## Ti6TaSn3 (P2_1/m)
r²SCAN results
atomic volume: 18.3 Å^3/atom

## Sr2AuF6 (Cmce)
r²SCAN results
atomic volume: 16.0 Å^3/atom

## Hf2GeSi (P21/m)
r²SCAN results
atomic volume: 17.5 Å^3/atom

## Sc2PtSi (P2_1/m)
r²SCAN results
atomic volume: 18.8 Å^3/atom

## Rb2ZrCl2F4 (C2/m)
r²SCAN results
atomic volume: 22.6 Å^3/atom

## LaMnNiGe2 (I-4m2)
r²SCAN results
atomic volume: 18.4 Å^3/atom

## TlCeAgS3 (Cmcm)
r2SCAN+rVV10 results
atomic volume: 24.5 Å^3/atom

## TaMn2Ni9 (P4/mmm)
r²SCAN results
atomic volume: 11.5 Å^3/atom

## NaRaBO3 (C2/m)
r²SCAN results
atomic volume: 14.2 Å^3/atom

## Pd12Al3Sb (P4/mmm)
r²SCAN results
atomic volume: 14.9 Å^3/atom

## Ba2LaZrO6 (C2/m)
r²SCAN results
atomic volume: 16.8 Å^3/atom

## Eu2Ni2Si (Immm)
r²SCAN results
atomic volume: 19.4 Å^3/atom

## Ho4NiB14 (P4/mnc)
r²SCAN results
atomic volume: 10.1 Å^3/atom
measured: volume 10.20 Å³/atom (300 K, diffraction)

## BaCu2(AsO4)2 (P-1)
r²SCAN results
atomic volume: 14.8 Å^3/atom
measured: BaCu2(AsO4)2 (P21/c): volume 13.88 Å³/atom (diffraction)

## MgRuIn (Cmcm)
r²SCAN results
atomic volume: 17.5 Å^3/atom

## SmNiO3 (Pnma)
r2SCAN+U results
atomic volume: 10.9 Å^3/atom
measured: volume 10.96 Å³/atom (diffraction)